How well do first-principles methods describe ReAg2Cl6 (R-3)?

Lattice constant a: calculated: rev-vdW-DF2 6.509 Å | experiment: 6.573 Å (293 K, diffraction)
Lattice constant c: calculated: rev-vdW-DF2 16.74 Å | experiment: 16.731 Å (293 K, diffraction)
Volume: calculated: HSE06+D3 22.55 Å³/atom; r²SCAN+rVV10 22.5 Å³/atom; rev-vdW-DF2 22.75 Å³/atom | experiment: 23.19 Å³/atom (293 K, diffraction)